Simulation summary

When AgRbCl2 in P4/mmm is calculated with DFT-PBE (remark: doubtful), the direction-averaged hole mass mh (harmonic mean) is 0.926 m0.
When BAl7N8 in Cm is calculated with MACE-MPA-0 (machine-learned potential), the atomic volume is 10 Å3/atom.
When rock-salt lanthanum nitride in Fm-3m is calculated with DFT-PBEsol, the atomic volume is 18 Å3/atom. Experimentally, it has a volume of 18.62 Å³/atom (diffraction).
When rutile germania (pressure: 6 GPa) is calculated with DFT-PBEsol, the total (electronic + ionic) dielectric constant is 13. Measurements on GeO2 (P42/mnm) at ambient pressure find a static permittivity of 14.5 (single crystal, in the basal plane, infrared reflectance).
We ran PET-OMat-S (machine-learned potential) on titanium aluminide (TiAl) in P-6m2 ((0001) plane strained biaxially by +1%) and found that its atomic volume is 17 Å3/atom.
We ran PET-OMAD-S (machine-learned potential) on ordered Cd0.5Zn0.5S in P3m1 and found that its atomic volume is 22 Å3/atom.
We ran PET-OMat-S (machine-learned potential) on silver selenide (Ag2Se) in Fm-3m and found that its heat of formation is 0.0 eV atom⁻¹. In experiments on Ag2Se (α, P212121), the formation enthalpy is -38.7 kJ/mol (298 K, from 1045-1166 K vapour pressures, torsion Knudsen).
We ran DFT-r2SCAN on Ir3PdGeSi in Pmma and found that its atomic volume is 14 Å3/atom.
When GaNaK2As2 in Ibam is calculated with SCAN, the calculated bandgap is 1.3 eV.
When Hf3Si3N8 in R3 (+2.25% [0001] uniaxial strain) is calculated with PET-MAD-S 1.6+D3(BJ) (machine-learned potential), the atomic volume is 12 Å3/atom.
When ZrSnO3 in P4mm is calculated with HSE06@PBE, the calculated bandgap is 2.2 eV.
When GaCd2CuSe4 in I-42m is calculated with DFT-PBE, the heat of formation is -0.5 eV atom⁻¹.
When Ni2CoMn in Pmmm (+0.5% [100] uniaxial strain) is calculated with MEAM (force field), the atomic volume is 11 Å3/atom.
We ran DFT (LDA) on BaHfFe2Si2 in P4mm (-0.8% biaxial strain in the (100) plane) and found that its atomic volume is 19 Å3/atom.
When LiYSi in P-62m ((0001) plane strained biaxially by -1.2%) is calculated with DFT-PBEsol, the out-of-plane strain ε⊥ for the (0001) orientation is 0.770 %.
When SnTi2Ba3O9 in Cmmm is calculated with optB88-vdW (remark: doubtful: it includes the strain energy of another functional's geometry), the heat of formation is -3.1 eV atom⁻¹.
When NiFeGe2O6 in R-3 is calculated with DFT (LDA) (remark: not the ground state), the net spin moment is 0.4 μ_B/atom.
When SnZrPb2O6 in P4mm is calculated with HSEsol, the calculated bandgap is 3.4 eV.
We ran DFT (LDA) on L12 Cu3Pd in Pm-3m ((001) plane strained biaxially by +2%) and found that its electronic density of states near the Fermi level (within about 0.2 eV) is 0.357 states/eV per atom, its energy relative to the unstrained structure is 3.952 meV per atom and its mean in-plane stress σ∥ (positive = tensile) is 2.718 GPa.
When ordered Mg0.5Cd0.5GeO3 in R3 is calculated with PET-OMAD-S (machine-learned potential) (remark: without LO-TO splitting), the highest phonon wavenumber at q = 0 (without LO–TO splitting) is 675 cm-1.
We ran DFT-PBEsol on CoPt3Ni4Si8 in Cm and found that its minimum first-shell coordination distance d_min of Pt is 2.404 angstrom and its distance from Pt to its farthest first-shell neighbor is 2.874 angstrom.
We ran TPSS on sodium ferrite (NaFeO2) in C2/m and found that its largest on-site spin moment is 3.820 μB. In experiments on NaFeO2 (β, Pna21), the ordered moment is 4.2 μB (for Fe, 290 K).
We ran PET-OMat-S (machine-learned potential) on AgAuSn6Bi2 in P2 and found that its atomic volume is 27 Å3/atom.
When PdRu3Li3O8 in R-3m is calculated with SCAN (remark: doubtful: the run may have ended in a false, metastable or unconverged electronic or spin state), the net spin moment is 0.0 μ_B/atom.
When Al4C2Ge in R3m (pressure: 1.5 GPa) is calculated with DFT-PBE, the atomic volume is 14 Å3/atom.
We ran DFT (LDA) on Ge2ZrSnO6 in R3m ((10-10) plane strained biaxially by +1%) and found that its electron band mass is 0.73 m0.
We ran DFT-PBE on an atomically thin sheet of TiSeTe (uniaxially strained by +2% along a shortest lattice vector) and found that its electronic density of states near the Fermi level (within about 0.2 eV) is 0.406 states/eV per atom, its energy relative to the unstrained structure is 1.917 meV per atom and its in-plane uniaxial stress (+ tensile, − compressive) is 0.921 N/m.
When Ga3AsSb2 in Imm2 (+1% uniaxial strain along [010], other dimensions held) is calculated with DFT-PBE, the energy relative to the unstrained structure is 0.813 meV per atom and the uniaxial normal stress (compression negative) is 0.951 GPa.
We ran WC on Ir2RhTa in P4/mmm (at the lattice parameters of TaRhCo2) and found that its electronic density of states near the Fermi level (within about 0.2 eV) is 0.314 states/eV per atom and its mean Fermi speed is 7.449 10⁵ m/s.
When B1 silver chloride (+0.8% [001] uniaxial strain) is calculated with DFT-PBE, the energy relative to the unstrained structure is 0.074 meV per atom and the uniaxial normal stress (compression negative) is 0.169 GPa.
We ran optB86b-vdW on Ta2CSi in R-3m (remark: doubtful: it includes the strain energy of another functional's geometry) and found that its heat of formation is -0.4 eV atom⁻¹.
When ordered Hg3Sb1.5As0.5 in R-3m is calculated with DFT (LDA), the calculated bandgap is 0.0 eV.